Computed values

| Formula | Space group | Case | Method | Remark | Result | measured |
|---|---|---|---|---|---|---|
| Ge₄SSe₂Te | No. 6 | uniaxial strain ∥ [010]: +1%, transverse dimensions constant | HSE06@PBE | - | calculated band gap E_g 0.89 eV | - |
| PtVSi | P63/mmc | +0.75% biaxial strain in the (0001) plane | rSCAN | - | total magnetic moment per atom 0.79 Bohr magnetons per atom | - |
| NiAs-type CrTe | - | - | PBE | - | lattice parameter a 4.117 Å; c-axis lattice parameter 6.262 Å; crystal density 6.490 g/cc; ⟨d_NN⟩ 2.846 Å; shortest Cr nearest-neighbour distance 2.846 Å; distance from chromium to the furthest atom in its first coordination sphere 3.131 Å | a = 3.981, c = 6.211 Å (NiAs type) |
| CrFeSTe | P3m1 | - | SevenNet-l3i5 (machine-learned potential) | doubtful: it relaxed to a cell whose proportions differ from the given one's by over 8% | Voigt–Reuss–Hill shear modulus 31.54 GPa; aggregate Young's modulus Y (VRH) 78.68 GPa; elastic stiffness constant C11 121.0 GPa; elastic stiffness constant C12 52.61 GPa; elastic stiffness constant C13 30.49 GPa; elastic stiffness constant C33 51.68 GPa | - |
| Y₂CdP₂Br₂ | No. 160 | biaxially strained by -0.75% in the (0001) plane | r2SCAN | - | total energy per atom referenced to zero strain 1.048 meV atom⁻¹; average of the two in-plane principal stresses (tension taken as positive) -0.697 GPa | - |
| Co₄GeSi₃ | No. 4 | uniaxially strained by +3.6% along [010] | r2SCAN | - | electronic density of states near the Fermi level (within about 0.4 eV) 0.465 states/eV per atom; total energy per atom referenced to zero strain 10.15 meV atom⁻¹; tension-positive uniaxial stress 7.989 GPa | - |
| VHfS2Se2 | - | sheet | PBEsol | - | lattice parameter a 3.456 Å; cell length b 6.002 Å; ⟨d_NN⟩ 2.446 Å; out-of-plane distance between the outermost atoms 3.100 Å; shortest Hf nearest-neighbour distance 2.475 Å; distance from hafnium to the furthest atom in its first coordination sphere 2.655 Å | - |
| AlN | F-43m | - | B3PW91 | - | calculated smallest direct gap 5.904 eV | AlN (F-43m): smallest direct gap 5.93 eV (film, spectroscopic ellipsometry) |
| InGa₃O₆ | No. 8 | at 12 GPa | PBE | - | effective mass of electrons 0.23 m0 | - |
| HfVN₂ | No. 123 | - | PET-OMat-S (machine-learned potential) | not the ground state | ΔH_f -1.38 eV/atom | - |
| PtCuAl2 | P2/m | - | PBEsol | - | average volume per atom 13.9 Å3/atom | - |
| Li₄SiCO₆ | No. 5 | - | HSE03 | - | calculated smallest direct gap 5.264 eV | - |
| Ni₂SeO | No. 123 | - | PW91 | doubtful; without LO-TO splitting | ω_max(Γ) 317 cm-1 | - |
| ScInGa₂O₆ | No. 146 | biaxially strained by +1.5% in the (0001) plane | MACE-MPA-0 (machine-learned potential) | - | average volume per atom 11.5 Å3/atom | - |
| Hf₂NbN₃ | No. 139 | - | r2SCAN | doubtful: it includes the strain energy of another functional's geometry | ΔH_f -1.70 eV/atom | - |
| WMo₃Te₈ | No. 25 | uniaxially strained by +1% along [001] | rev-vdW-DF2 | - | average volume per atom 25.5 Å3/atom | - |
| cubic perovskite KMnF₃ | - | biaxially strained by -1% in the (001) plane | BLYP | - | maximum local spin moment 4.447 Bohr magnetons | unstrained KMnF3 (perovskite, Pm-3m): ordered moment 5 μB (for Mn) |
| TiSi | No. 65 | uniaxially strained by -3% along [001] | LDA | - | average volume per atom 13.7 Å3/atom | - |
| TaNb₃As₂Bi₂ | No. 8 | biaxially strained by -1.5% in the (010) plane | PBEsol | - | distance from tantalum to the furthest atom in its first coordination sphere 2.876 Å; out-of-plane strain normal to (010) 1.716 % | - |
| HfVO4 | P-421m | spins alternating (100) planes | PBEsol | - | calculated band gap E_g 0.00 eV | - |
| Pb₄AsTe₂Br | No. 1 | ordered, space group P1 | LDA | doubtful: it includes the strain energy of another functional's geometry | E − E(C2/m ordering) -1.158 meV atom⁻¹ | - |
| GdLaSi₄ | No. 119 | - | MACE-MPA-0 (machine-learned potential) | - | min. optical phonon freq. at Γ (imag. as negative) 88.84 cm-1 | - |
| TiMoS₄ | No. 187 | at 4 GPa | PBE+D3(BJ) | - | calculated band gap E_g 0.00 eV | - |
| PtFeCo | No. 107 | - | PBE | - | mean Fermi speed 3.356 10⁵ m/s; spin polarisation of the electronic states near the Fermi level -58.16 %; maximum local spin moment 2.839 Bohr magnetons; unscreened plasma energy averaged over polarisation directions 5.776 eV; basal-plane Drude plasma energy ħω_p 6.109 eV; ω_p ∥ c 5.043 eV | - |